Simulation summary

When SnSi9 in Imm2, No. 44 is calculated with PET-OMAD-S (machine-learned potential), the volume is 21.2 Å³ per atom. We ran RPBE on barium disilicide in P6/mmm, No. 191 and found that its volume is 26.4 Å³ per atom. In experiments on it, the volume is 26.87 Å³/atom (diffraction). When Mg2Ag3In3 in P-6m2 (+1.2% biaxial strain in the (0001) plane) is calculated with PBE, the volume is 21.1 Å³ per atom. When Ruddlesden-Popper strontium orthotitanate in I4/mmm, No. 139 (external pressure of 6 GPa) is calculated with rigid-ion Morse (force field), the volume is 13.2 Å³ per atom. As measured, Sr2TiO4 (I4/mmm) at ambient pressure has a volume of 13.58 Å³/atom (diffraction). We ran SevenNet-0 (machine-learned potential) on ScLuSi2O7 in C2, No. 5 and found that its volume is 12.2 Å³ per atom. We ran SevenNet-l3i5 (machine-learned potential) on RhH3 in R-3c, No. 167 (remark: doubtful: it relaxed to a cell whose proportions differ from the given one's by over 8%) and found that its volume is 7.6 Å³ per atom. We ran PBEsol on Zr2TiN in P63/mmc and found that its volume is 16.4 Å³ per atom. We ran PET-MAD-S 1.6 (machine-learned potential) on Ni2AgCuAl2 in Amm2, No. 38 (+2.4% (001) biaxial strain) and found that its volume is 15.5 Å³ per atom. When Sr2RuTiO6 in P4/mmm, No. 123 is calculated with PBE, the volume is 12.3 Å³ per atom. When Ti2NI in P-6m2, No. 187 is calculated with PBE, the volume is 15.6 Å³ per atom. We ran PBEsol on ZrTi2NbSi8 in Amm2, No. 38 and found that its volume is 14.7 Å³ per atom. When Li3Cu3PAs in P3m1, No. 156 is calculated with PET-OMat-S (machine-learned potential), the volume is 13.8 Å³ per atom. We ran LDA on ScVMnCo in P4mm, No. 99 and found that its volume is 12.6 Å³ per atom. We ran MACE-MPA-0 (machine-learned potential) on chromium mononitride in I4/mmm, No. 139 and found that its volume is 8.7 Å³ per atom. Experimentally, CrN (Fm-3m) has a volume of 8.92 Å³/atom (diffraction). When Be12Ta in I4/mmm, No. 139 is calculated with PBEsol, the volume is 8.5 Å³ per atom. When AgCuAl2 in P-6m2, No. 187 is calculated with PBEsol, the volume is 14.7 Å³ per atom. We ran SevenNet-l3i5 (machine-learned potential) on Ba2PbSnO6 in P4/mmm, No. 123 (-1% (001) biaxial strain) and found that its volume is 15.4 Å³ per atom. We ran LDA on FeCl2 in R-3m and found that its volume is 18.7 Å³ per atom. In experiments on it, the volume is 21.91 Å³/atom (diffraction). When Ti8C5 in R-3m, No. 166 (+0.5% (0001) biaxial strain) is calculated with GFN1-xTB (tight binding), the volume is 11.9 Å³ per atom. When 27R-silicon carbide in R3m, No. 160 (+2% (0001) biaxial strain) is calculated with PBEsol, the volume is 10.7 Å³ per atom. In the lab, unstrained SiC (27-layer polytype, R3m) shows a volume of 10.34 Å³/atom (diffraction). We ran PET-OMat-S (machine-learned potential) on TaMnNiAl in F-43m, No. 216 and found that its volume is 13.4 Å³ per atom. When SnZnSi2O6 in C2/c, No. 15 is calculated with CHGNet 0.3.0 (machine-learned potential), the volume is 14.2 Å³ per atom. We ran PET-MAD-S 1.6 (machine-learned potential) on TaNb3P4 in Pmm2, No. 25 and found that its volume is 15.9 Å³ per atom. When BaYAgCuO5 in P4mm, No. 99 is calculated with PBE, the volume is 14.0 Å³ per atom. We ran PET-OMat-S (machine-learned potential) on CePtBi in F-43m, No. 216 and found that its volume is 27.0 Å³ per atom. We ran MACE-MPA-0 (machine-learned potential) on Li2ZrMoO4 in P-6m2 (-3% biaxial strain in the (0001) plane) and found that its volume is 10.3 Å³ per atom. When Al3InN4 in I4/mmm is calculated with PBEsol, the volume is 9.5 Å³ per atom. When Mn5CdSe in P4/mmm is calculated with MACE-MPA-0 (machine-learned potential), the volume is 15.6 Å³ per atom. When wurtzite SiGe ([11-20] axis strained uniaxially by -1.2%) is calculated with Tersoff (force field), the volume is 21.1 Å³ per atom. When siderite (ferrous carbonate) in R-3c, No. 167 (+0.8% (0001) biaxial strain) is calculated with PBE, the volume is 9.9 Å³ per atom. Measurements on unstrained FeCO3 (R-3c) find a volume of 9.76 Å³/atom (diffraction). We ran PET-OMAD-S (machine-learned potential) on SnSi2 in P6/mmm, No. 191 and found that its volume is 19.5 Å³ per atom. We ran EAM (force field) on nickel and found that its volume is 10.9 Å³ per atom. In experiments on Ni (Fm-3m), the volume is 10.94 Å³/atom (diffraction).